{"compound": "GaInN2", "space_group": "R3m, no. 160", "system": "tin incorporated on the indium sublattice (Sn_In), 1 in 7", "method": "r2SCAN", "remark": "doubtful: it includes the strain energy of another functional's geometry", "ΔE_sub [eV]": 0.8}
{"compound": "marcasite-type ruthenium diphosphide", "space_group": "Pnnm, no. 58", "system": "neutral vacant ruthenium site (Va_Ru), 24-atom cell, Ru-rich", "method": "r2SCAN", "formation enthalpy [eV]": 4.8}
{"compound": "AgRb2Sb", "space_group": "Cmcm, no. 63", "method": "PBEsol", "remark": "doubtful", "static dielectric constant": 12}
{"compound": "Ni12CoFeMn2", "space_group": "I4/mmm, no. 139", "method": "PBEsol", "volume per atom [Å³/atom]": 11}
{"compound": "rhombohedral perovskite lanthanum gallium oxide", "system": "neutral vacant lanthanum site (Va_La), 30-atom cell", "method": "PBEsol", "avg. 1NN radial relaxation around the defect (+ outward, − inward) [Å]": 0.193, "maximum change in position of a host atom [Å]": 0.193}
{"compound": "PbCa2F6", "space_group": "P-3m1, no. 164", "method": "PBE", "calculated minimum direct band gap [eV]": 5.036}
{"compound": "Ca5BaLiNaN2", "space_group": "Amm2, no. 38", "method": "PBEsol", "average bond length from Ca to its 2 closest atoms [Å]": 2.376}
{"compound": "(100) Zr2SiGe surface", "space_group": "Pmn21, no. 31", "system": "5.7 Å film", "method": "r2SCAN+D3(BJ)", "workfunction [eV]": 3.7}
{"compound": "(010) cotunnite strontium difluoride surface", "system": "3.8 Å film", "method": "HSE06@PBE", "calculated Eg [eV]": 8.9}
{"compound": "Al2Ga2InAs5", "space_group": "R3m, no. 160", "method": "HSE06+D3(BJ)", "calculated Eg [eV]": 1.0}
{"compound": "(110) cubic lanthanum dihydride surface", "system": "7.9 Å film", "method": "PBEsol", "film thickness measured between the outermost atomic centers [Å]": 5.852, "min. internuclear distance [Å]": 2.273}
{"compound": "TiHfSi2", "space_group": "Pmn21, no. 31", "method": "PBE", "DOS within ~0.4 eV of EF [states/eV per atom]": 0.346}
{"compound": "(110) B2 CdAg surface", "system": "7.0 Å film", "method": "r2SCAN+D3(BJ)", "remark": "doubtful", "DOS within ~0.2 eV of EF [states/eV per atom]": 0.351}
{"compound": "CaKCO3F", "system": "film with its surfaces parallel to the (11-20) planes, about 8 Å thick, with Se for the outermost O", "method": "HSE06", "IP [eV]": 5.7}
{"compound": "Zn2SO", "space_group": "P3m1, no. 156", "method": "PBEsol", "volume per atom [Å³/atom]": 15}
{"compound": "In5P3As2", "space_group": "I-4m2, no. 119", "method": "PET-OMat-S (machine-learned potential)", "volume per atom [Å³/atom]": 28}
{"compound": "carbon dioxide (CO2)", "space_group": "P3121, no. 152", "system": "(0001) face, 6.1 Å film", "method": "PBE0@PBE", "calculated minimum direct band gap [eV]": 8.314}
{"compound": "MgZnO2", "space_group": "P3m1", "system": "(11-20) surface, 6.5 Å film", "method": "SevenNet-l3i5 (machine-learned potential)", "γ_surf [J m-2]": 1.1}
{"compound": "zinc-blende SiGe", "space_group": "F-43m", "system": "(110) surface, 7.9 Å film, hydrogen-capped", "method": "HSE06", "calculated Eg [eV]": 1.9, "measured": "Si0.5Ge0.5 (alloy, amorphous): optical gap 1.43 eV (film, hydrogenated a-Si,Ge:H, about 50 at.% Ge, magnetron sputtered, Tauc plot)"}
{"compound": "CsCl-type MgRh", "space_group": "Pm-3m", "system": "(110) surface, 8.8 Å film", "method": "rVV10", "workfunction [eV]": 4.5}
{"compound": "MgTe", "space_group": "F-43m", "system": "(110) surface, 16.1 Å film", "method": "PBE+D3", "calculated minimum direct band gap [eV]": 2.157, "measured": "bulk MgTe (F-43m): band gap 3.5 eV (quoted in the Experimental column of Table 1)"}
{"compound": "Pb5S3Se2", "space_group": "Immm", "system": "(010) surface, 12.2 Å film", "method": "TPSS", "calculated minimum direct band gap [eV]": 1.339}
{"compound": "niobium(IV) selenide (NbSe2)", "space_group": "P63/mmc, no. 194", "system": "neutral vacant selenium site (Va_Se), 24-atom cell, Nb-rich", "method": "optB86b-vdW", "remark": "doubtful: it includes the strain energy of another functional's geometry", "formation enthalpy [eV]": 1.1}
{"compound": "(010) α-PbO2-type stannic oxide surface", "space_group": "Pbcn, no. 60", "system": "11.7 Å film", "method": "revPBE+D3(BJ)", "calculated Eg [eV]": 1.0, "measured": "SnO2 (Pbcn): band gap 3.74 eV (film, optical transmission)"}